Computed values

MACE-MPA-0 (machine-learned potential) gives MnFeNi [Pmmm] a shear modulus (Hill average) of 93.55 GPa, a Young's modulus (Hill average) of 225.6 GPa, a Poisson's ratio (Hill average) of 0.206, a longitudinal speed of sound in a polycrystal of 5.525 km/s, a transverse speed of sound in a polycrystal of 3.363 km/s and an elastic Debye temperature of 492.3 K. Experimentally, MnFeNi (alloy, Fm-3m) has a shear modulus of 76.1 GPa (293 K).
MACE-MPA-0 (machine-learned potential) gives ScAlO3 [R3c] a shear modulus (Hill average) of 102.8 GPa, a Young's modulus (Hill average) of 259.0 GPa, an elastic constant C11 of 367.7 GPa, an elastic constant C12 of 159.9 GPa, an elastic constant C13 of 91.54 GPa and an elastic constant C33 of 249.0 GPa. Experiment gives ScAlO3 (perovskite, Pnma) a shear modulus of 140 GPa (isotropic aggregate).
WC predicts that ordered Si0.875Ge0.125 [P-43m] has a shear modulus (Hill average) of 58.83 GPa, a Young's modulus (Hill average) of 144.3 GPa, an energy of mixing from Si and Ge in the Fd-3m structure of 5.748 meV/atom, a Poisson's ratio (Hill average) of 0.227, a Vickers hardness (empirical estimate) of 8.883 GPa and a longitudinal speed of sound in a polycrystal of 7.853 km/s.
PET-MAD-S 1.6+D3(BJ) (machine-learned potential) gives InGa5P3As3 [Cm] a shear modulus (Hill average) of 41.81 GPa, a Young's modulus (Hill average) of 104.6 GPa, a Poisson's ratio (Hill average) of 0.251 and a Vickers hardness (empirical estimate) of 6.314 GPa.
PET-OMat-S (machine-learned potential) gives YLuZn17 [R3m] a shear modulus (Hill average) of 43.70 GPa, a Young's modulus (Hill average) of 110.6 GPa, a highest zone-centre vibration of the computed cell of 250.0 cm⁻¹, an energy of mixing from Y2Zn17 and Lu2Zn17 in the R-3m structure of 0.282 meV/atom, a Poisson's ratio (Hill average) of 0.266 and a longitudinal speed of sound in a polycrystal of 4.267 km/s.
MACE-MPA-0 (machine-learned potential) gives Li4GeSiS6 [Cm] a shear modulus (Hill average) of 16.17 GPa, a Young's modulus (Hill average) of 41.71 GPa, a Poisson's ratio (Hill average) of 0.290, a longitudinal speed of sound in a polycrystal of 5.011 km/s, a transverse speed of sound in a polycrystal of 2.726 km/s and an elastic Debye temperature of 331.3 K.
DFT-PBEsol gives Cu2ZrWO6 [R-3] a shear modulus (Hill average) of 50.44 GPa, a Young's modulus (Hill average) of 140.6 GPa, an elastic constant C11 of 337.7 GPa, an elastic constant C12 of 205.1 GPa and an elastic constant C13 of 171.4 GPa.
MACE-MPA-0 (machine-learned potential) gives Ba2TiRuO6 [P4/mmm] a shear modulus (Hill average) of 76.76 GPa, a Young's modulus (Hill average) of 198.8 GPa, an elastic constant C11 of 265.7 GPa, an elastic constant C12 of 97.64 GPa, an elastic constant C13 of 120.6 GPa and an elastic constant C33 of 247.4 GPa.
SevenNet-l3i5 (machine-learned potential) predicts that Fe3C2 [I4/mmm] (remark: doubtful: it relaxed to a cell whose proportions differ from the given one's by over 8%) has a shear modulus (Hill average) of 45.66 GPa, a Young's modulus (Hill average) of 131.1 GPa, an elastic constant C11 of 436.9 GPa, an elastic constant C12 of 255.6 GPa, an elastic constant C13 of 265.5 GPa and an elastic constant C33 of 621.6 GPa.
PET-MAD-S 1.6 (machine-learned potential) predicts that SnPbSi2Ge4 [Pm] has a shear modulus (Hill average) of 30.44 GPa, a Young's modulus (Hill average) of 77.62 GPa, a highest zone-centre vibration of the computed cell of 378.6 cm⁻¹, an energy of mixing from SnSi3Ge4 and SnPb3Ge4 in the Amm2 structure of 46.83 meV/atom, a Poisson's ratio (Hill average) of 0.275 and a longitudinal speed of sound in a polycrystal of 4.250 km/s.
PET-MAD-S 1.6 (machine-learned potential) gives Al2InGaP4 [Pm] a shear modulus (Hill average) of 42.21 GPa, a Young's modulus (Hill average) of 106.9 GPa, an energy of mixing from In3GaP4 and Al3GaP4 in the Pm structure of 10.99 meV/atom, a Poisson's ratio (Hill average) of 0.266, a Vickers hardness (empirical estimate) of 6.373 GPa and a longitudinal speed of sound in a polycrystal of 6.181 km/s.
PET-OMat-S (machine-learned potential) predicts that SiC3 [P-4m2] has a shear modulus (Hill average) of 242.6 GPa, a Young's modulus (Hill average) of 556.7 GPa, a Poisson's ratio (Hill average) of 0.147, a longitudinal speed of sound in a polycrystal of 13.36 km/s, a transverse speed of sound in a polycrystal of 8.593 km/s and an elastic Debye temperature of 1399 K.